Calculated properties

When hexagonal Co₄PtNi [P6̄m2] is calculated with hybrid DFT (HSE06), the heat of formation is -0.21 eV/atom.
When rhombohedral SrMg₂Ta₂O₈ [R3m] (lattice parameters set to SrMg₂V₂O₈ values) is calculated with hybrid DFT (HSE06), the calculated direct gap Eg,dir is 5.120 eV.
We ran DFT-PBEsol on orthorhombic FePt₅ [Cmmm] (antiferromagnetic order between adjacent (001) planes) and found that its mean atomic volume is 14.5 Å³ per atom.
We ran PET-MAD-S 1.6 (machine-learned potential) on HfZrN2 [R-3m] and found that its mean atomic volume is 11.9 Å³ per atom.
We ran DFT (LDA) on cubic Sc₄C₃ [I4̄3d] and found that its calculated direct gap Eg,dir is 0.290 eV.
We ran DFT (r2SCAN) on tetragonal TiRh ((001) plane strained biaxially by +2%) and found that its a is 3.000 Å, its length of lattice vector c is 3.312 Å, its theoretical density is 8.401 g/cm^3, its average nearest-neighbour interatomic distance is 2.691 Å, its shortest Ti–X distance (X in the first shell) is 2.691 Å and its maximum first-shell bond length around titanium is 3.000 Å. In experiments on unstrained TiRh (CuAu type, P4/mmm), a = 4.173 Å. In experiments on unstrained TiRh (phase not stated), the density is 8.31 g/cm³.
We ran EAM (force field) on tetragonal AuCu₂Mg [I4̄m2] and found that its elastic constant C11 is 125.0 GPa, its elastic constant C12 is 136.8 GPa, its elastic constant C13 is 106.0 GPa, its elastic constant C33 is 153.9 GPa and its elastic constant C44 is 37.71 GPa.
When Co2TaSi2 [I4/mmm] (-1.2% biaxial strain in the (100) plane) is calculated with DFT (r2SCAN), the mean atomic volume is 12.3 Å³ per atom.
When orthorhombic ordered Sc₃Zr₀.₅Ti₀.₅ [Pmm2] is calculated with rSCAN, the magnetic moment is 0.00 Bohr magnetons per atom.
We ran DFT (r2SCAN) on monoclinic Ta₂Nb₂Ru₅Co [C2/m] and found that its DOS within ~0.4 eV of EF is 0.575 states/eV per atom and its ΔE relative to the Cm ordered structure (80% unlike pairs) is 6.191 meV atom⁻¹.
We ran SevenNet-0 (machine-learned potential) on trigonal Ag₂InGaSe₄ [P3̄m1] and found that its elastic constant C11 is 47.03 GPa, its elastic constant C12 is 31.59 GPa, its elastic constant C13 is 33.24 GPa, its elastic constant C33 is 168.6 GPa and its elastic constant C44 is -3.26 GPa.
We ran SCC-DFTB (tight binding) on lonsdaleite (C) [P6₃/mmc] and found that its mean atomic volume is 5.6 Å³ per atom. In experiments on C (P63/mmc), the volume is 5.66 Å³/atom (diffraction).